compound & symmetry & system & method & remark & result & observed \\
\hline
orthorhombic Co3Ni3Cd2N2 & No. 47 & under uniaxial strain of +4.5% in the [100] direction & PET-OMat-S (machine-learned potential) & - & volume per atom 11.7 Å³/atom & - \\
orthorhombic NbPtSi2 & No. 47 & - & PBEsol & - & volumetric mass density 9.923 g/cm^3; mean NN distance 2.654 Å; length of lattice vector a 3.242 Å; cell parameter along the b axis 4.204 Å; unit-cell edge length c 4.226 Å; mean Nb-site bond distance (CN = 12) 2.766 Å & - \\
fluorite-type silicon dioxide & - & - & PW91 & doubtful: it includes the strain energy of another functional's geometry & formation energy from the elements -1.51 eV/atom & SiO2 (α quartz, P3121): formation enthalpy = -910 kJ/mol (298 K) \\
cubic VMn2Tl & No. 225 & in the VMn2Al lattice & PBE & doubtful & net magnetization 0.44 μB/atom & - \\
monoclinic potassium lithium molybdate (KLiMoO4) & No. 8 & - & PBE & - & average electron effective mass 2.92 m0 & - \\
vacancy-ordered double perovskite caesium hexachloroplumbate(IV) & - & under uniaxial strain of +2.25% in the [111] direction & RPBE & doubtful & harmonic average of the effective mass of holes over crystal directions 2.258 m0 & - \\
rutile germanium oxide & No. 136 & under uniaxial strain of -1% in the [100] direction & PBEsol & - & static dielectric constant ε_0 13.8 & unstrained GeO2 (P42/mnm): static permittivity = 14.5 (single crystal, in the basal plane, infrared reflectance) \\
tetragonal Cs2Pb2Cl3Br3 & No. 115 & - & PBE & doubtful: it includes the strain energy of another functional's geometry & formation energy from the elements -1.49 eV/atom & - \\
rhombohedral InGaPAs & No. 160 & - & LDA & - & length of lattice vector a 4.035 Å; unit-cell edge length c 19.96 Å; volumetric mass density 5.140 g/cm^3; mean NN distance 2.448 Å; shortest P–neighbor distance in the first coordination shell 2.430 Å; first-shell P bond distance (max.) 2.524 Å & - \\
B2CS & R3m & at 1.5 GPa & LDA & - & harmonic average of the effective mass of holes over crystal directions 0.394 m0 & - \\
GeSb2SeTe3 & - & two-dimensional structure & HSE06@PBE & - & theoretical band gap E_g 0.52 eV & - \\
tetragonal Cs2K3LiO2Te & No. 115 & - & MACE-MPA-0 (machine-learned potential) & - & volume per atom 33.7 Å³/atom & - \\
trigonal ZrCrN2 & No. 164 & - & r²SCAN & not the ground state & formation energy from the elements -1.09 eV/atom & - \\
Hg6S5Se & P3m1 & - & LDA & doubtful: it includes the strain energy of another functional's geometry & formation energy from the elements -0.25 eV/atom & - \\
hexagonal Cu2MnAlO5 & No. 194 & - & r²SCAN & - & largest local magnetic moment (spin contribution) 3.790 μB & - \\
Sb2Se2Te & - & two-dimensional structure, under an in-plane biaxial strain of +3% & PBE & doubtful & strain energy E_s 13.01 meV/atom & - \\
orthorhombic ordered Sc0.8In0.2N & No. 71 & -0.8% (010) biaxial strain & PET-OMat-S (machine-learned potential) & - & volume per atom 11.7 Å³/atom & - \\
HfBiCl & - & two-dimensional structure, under an in-plane biaxial strain of +3% & PW91 & doubtful & strain energy E_s 15.19 meV/atom & - \\
hexagonal Co6ZrSnGe5 & No. 187 & - & PBEsol & - & volume per atom 13.3 Å³/atom & - \\
tetragonal PbSnTe2 & No. 123 & under uniaxial strain of +2.4% in the [001] direction & PET-OMat-S (machine-learned potential) & - & volume per atom 35.0 Å³/atom & - \\
wurtzite ZnO & P63mc & -1.6% biaxial strain in the (0001) plane & Tersoff (force field) & - & volume per atom 11.6 Å³/atom & unstrained ZnO (P63mc): volume = 11.80 Å³/atom (diffraction) \\
cubic ordered Zr0.75Hf0.25O2 & No. 215 & - & PBEsol & without LO-TO splitting & highest optical phonon frequency at Γ 720 cm^-1 & - \\
trigonal GaAlBN3 & No. 156 & at a pressure of 1.5 GPa & HSE06@PBE & - & theoretical band gap E_g 4.64 eV & - \\
wurtzite cadmium(II) selenide & No. 186 & - & r2SCAN+D3(BJ) & - & theoretical direct band gap 1.142 eV & band gap = 1.74 eV (α, 298 K) \\
monoclinic MgGeO2 & No. 8 & - & LDA & - & average electron effective mass 0.86 m0 & - \\
monoclinic ordered Hf0.5Ti0.5O2 & No. 12 & +3% (001) biaxial strain & B3LYP+D3(BJ)-ATM & - & theoretical direct band gap 5.140 eV & - \\
monoclinic Mn3PtTe4 & No. 12 & non-spin-polarized & PBE & doubtful: it includes the strain energy of another functional's geometry & energy relative to the FM-initialized state 545.4 meV per Mn atom & - \\
tetragonal Pb2RuGeO6 & No. 87 & - & PBEsol & - & net magnetization 0.20 μB/atom & - \\
trigonal calcium zirconium oxide (CaZrO3) & No. 156 & -1% (0001) biaxial strain & SevenNet-l3i5+D3(BJ) (machine-learned potential) & - & lowest zone-centre optic mode frequency (negative when imaginary) 160.6 cm^-1 & - \\
orthorhombic GeSi2O6 & No. 21 & -0.8% (010) biaxial strain & HSE06@PBE & - & theoretical band gap E_g 6.39 eV & - \\
tetragonal LiNa2SbI6 & No. 83 & - & SevenNet-l3i5+D3(BJ) (machine-learned potential) & without LO-TO splitting & highest optical phonon frequency at Γ 204 cm^-1 & - \\
SiGeO4 & Pmn21 & - & MS2 & - & harmonic average of the effective mass of holes over crystal directions 1.328 m0 & - \\